Calculations on cubic Laves phase ScNi<sub>2</sub> with DFT-PBEsol yield a density of states within about 0.2 eV of the Fermi level of 0.725 states/eV per atom, a shear modulus (Hill average) of 71.40 GPa, a Young's modulus (Hill average) of 186.4 GPa, an elastic constant C11 of 229.0 GPa, an elastic constant C12 of 124.6 GPa and an elastic constant C44 of 88.09 GPa.
With revTPSS, we obtain for Ag2 Al3 Ni1 [P4/mmm] a density of states within about 0.2 eV of the Fermi level of 0.279 states/eV per atom.
Calculations on Mo [Im-3m] with DFT-PBEsol yield a density of states within about 0.2 eV of the Fermi level of 0.615 states/eV per atom, a mean Fermi velocity of 8.062 10⁵ m/s, a shear modulus (Hill average) of 126.5 GPa, a Young's modulus (Hill average) of 330.2 GPa, an elastic constant C11 of 497.2 GPa and an elastic constant C12 of 173.8 GPa. As measured, Mo (Im-3m) has a shear modulus of 120 GPa (bcc), a Young's modulus of 331 GPa (wire filament), a C11 of 463.7 GPa (bcc, 298 K) and a C12 of 176 GPa (bcc, single crystal, 298 K).
Calculations on Sb1 Te1 Th1 [P4/nmm] (biaxial ε<sub>∥</sub> = -1%, (100) plane) with DFT-PBEsol (remark: doubtful) yield a density of states within about 0.2 eV of the Fermi level of 0.484 states/eV per atom.
With DFT (LDA), we obtain for Al1 C2 Si1 Zr4 [Pm] (external pressure of 20 GPa) a density of states within about 0.2 eV of the Fermi level of 0.280 states/eV per atom.
Calculations on a two-dimensional structure of ordered TiS<sub>1.5</sub>Se<sub>0.5</sub> with DFT-PBEsol yield a density of states within about 0.2 eV of the Fermi level of 0.239 states/eV per atom.
Calculations on Ir1 Ru4 [P-3m1] (uniaxial strain ∥ [0001]: -0.5%) with DFT-PBE yield a density of states within about 0.2 eV of the Fermi level of 0.833 states/eV per atom, an energy relative to the unstrained cell of 0.659 meV/atom and a uniaxial stress, positive in tension of -2.929 GPa.
Calculations on Al1 As1 B1 N1 [R3m] with r2SCAN+rVV10 yield a density of states within about 0.2 eV of the Fermi level of 0.141 states/eV per atom.
Calculations on Al [Im-3m] with DFT-PBE yield a density of states within about 0.2 eV of the Fermi level of 0.422 states/eV per atom and a mean Fermi velocity of 16.10 10⁵ m/s.
Calculations on C1 Nb1 V1 [P4/nmm] with WC yield a density of states within about 0.2 eV of the Fermi level of 0.450 states/eV per atom.
Calculations on Au1 Se2 Tl1 [I-4m2] (biaxial ε<sub>∥</sub> = -0.5%, (001) plane) with DFT-r2SCAN yield a density of states within about 0.2 eV of the Fermi level of 0.723 states/eV per atom, a mean Fermi velocity of 4.008 10⁵ m/s, an energy relative to the unstrained cell of 0.136 meV/atom and a mean in-plane stress, positive in tension of -0.167 GPa.
Calculations on LaCrGe3 [P63/mmc] (+1.5% biaxial strain in the (10-10) plane) with DFT-PBEsol yield a density of states within about 0.2 eV of the Fermi level of 0.376 states/eV per atom, a spin polarisation near the Fermi level of -53.43 %, a largest spin moment on one atom of 1.389 μB, an energy relative to the unstrained cell of 5.277 meV/atom and a mean in-plane stress, positive in tension of 3.108 GPa. Experiment gives unstrained LaCrGe3 (hexagonal BaNiO3-type, P63/mmc) an ordered moment of 1.25 μB (for Cr).
With DFT-PBEsol, we obtain for Hf1 N2 W1 [P-6m2] (uniaxial strain ∥ [1-100]: +3%) a density of states within about 0.2 eV of the Fermi level of 0.336 states/eV per atom, an energy relative to the unstrained cell of 7.108 meV/atom and a uniaxial stress, positive in tension of 7.102 GPa.
With DFT-PBEsol, we obtain for C3 Ge1 Pb4 [Amm2] (biaxial ε<sub>∥</sub> = -2%, (010) plane) a density of states within about 0.2 eV of the Fermi level of 0.194 states/eV per atom, an energy relative to the unstrained cell of 7.243 meV/atom and a mean in-plane stress, positive in tension of -2.531 GPa.
Calculations on ordered PtGe<sub>0.5</sub>Si<sub>0.5</sub> [Pmn2<sub>1</sub>] (biaxial ε<sub>∥</sub> = -1.5%, (010) plane) with DFT-PBE (remark: doubtful: the k-mesh, or the interpolation on it, may be too coarse) yield a density of states within about 0.2 eV of the Fermi level of 0.254 states/eV per atom.
With DFT (LDA), we obtain for C1 Ge1 Si2 [P3m1] (biaxially strained by +3% in the (0001) plane, cell otherwise fixed) a density of states within about 0.2 eV of the Fermi level of 0.131 states/eV per atom.
With DFT-PBEsol, we obtain for C2 Cr1 Ta1 [P4/mmm] a density of states within about 0.2 eV of the Fermi level of 0.620 states/eV per atom, a mean Fermi velocity of 3.073 10⁵ m/s, a spin polarisation near the Fermi level of 46.86 %, a shear modulus (Hill average) of 190.6 GPa, a Young's modulus (Hill average) of 467.3 GPa and an elastic constant C11 of 554.3 GPa.
Calculations on Ag2 Al1 Cu2 [Immm] (biaxial ε<sub>∥</sub> = -2.4%, (100) plane) with DFT (LDA) yield a density of states within about 0.2 eV of the Fermi level of 0.273 states/eV per atom.
Calculations on Ge3C [P2/m] (+2.4% biaxial strain in the (001) plane, other dimensions held) with DFT-r2SCAN yield a density of states within about 0.2 eV of the Fermi level of 0.136 states/eV per atom, an energy relative to the unstrained cell of 13.10 meV/atom and a mean in-plane stress, positive in tension of 4.684 GPa.
With DFT (LDA), we obtain for La1 Pt5 [P6/mmm] (remark: doubtful) a density of states within about 0.2 eV of the Fermi level of 0.732 states/eV per atom.
With DFT-PBE, we obtain for Al1 Fe1 O6 Y2 [Fm-3m] a density of states within about 0.2 eV of the Fermi level of 0.397 states/eV per atom, a spin polarisation near the Fermi level of -100 % and a largest spin moment on one atom of 0.812 μB.
With DFT-PBEsol, we obtain for ordered In<sub>0.2</sub>Ga<sub>0.8</sub> [P4/nbm] a density of states within about 0.2 eV of the Fermi level of 0.380 states/eV per atom.
Calculations on Ni2PAs [P-6m2] with BLYP yield a density of states within about 0.2 eV of the Fermi level of 0.585 states/eV per atom.
Calculations on Fe4Ni [I4/mmm] with vdW-DF-C09 yield a density of states within about 0.2 eV of the Fermi level of 1.219 states/eV per atom, a spin polarisation near the Fermi level of -44.76 % and a largest spin moment on one atom of 2.611 μB.
With DFT (LDA), we obtain for In1 Li1 [Pm-3m] (remark: doubtful) a density of states within about 0.2 eV of the Fermi level of 0.277 states/eV per atom and a mean Fermi velocity of 12.56 10⁵ m/s.
Calculations on N1 Ti1 with DFT-PBE yield a density of states within about 0.2 eV of the Fermi level of 0.422 states/eV per atom, a mean Fermi velocity of 7.051 10⁵ m/s, a shear modulus (Hill average) of 188.8 GPa, a Young's modulus (Hill average) of 462.2 GPa, an elastic constant C11 of 579.7 GPa and an elastic constant C12 of 128.5 GPa. As measured, it has a shear modulus of 176.2 GPa, a Young's modulus of 350 GPa, a C11 of 625 GPa (cubic) and a C12 of 165 GPa (cubic).
With DFT-PBEsol, we obtain for TaNb2WC4 [Pmm2] (+4.5% biaxial strain in the (001) plane) a density of states within about 0.2 eV of the Fermi level of 0.704 states/eV per atom, an energy relative to the unstrained cell of 87.74 meV/atom and a mean in-plane stress, positive in tension of 26.20 GPa.
Calculations on CsCu4Se3 [P4/mmm] with r2SCAN+rVV10 yield a density of states within about 0.2 eV of the Fermi level of 0.447 states/eV per atom.
Calculations on Si4 W3 Zr1 [Pmm2] with DFT-PBE yield a density of states within about 0.2 eV of the Fermi level of 0.428 states/eV per atom.
With r2SCAN+rVV10, we obtain for Ge2 Sb1 Sc1 Te5 [R3m] (remark: doubtful) a density of states within about 0.2 eV of the Fermi level of 0.133 states/eV per atom.
With DFT-PBEsol, we obtain for Ni3SnPbS2 [R-3m] (+3% biaxial strain in the (0001) plane) a density of states within about 0.2 eV of the Fermi level of 0.504 states/eV per atom.
Calculations on a two-dimensional structure of Hf1 Se2 (using the TiSe<sub>2</sub> cell parameters) with WC yield a density of states within about 0.2 eV of the Fermi level of 0.218 states/eV per atom.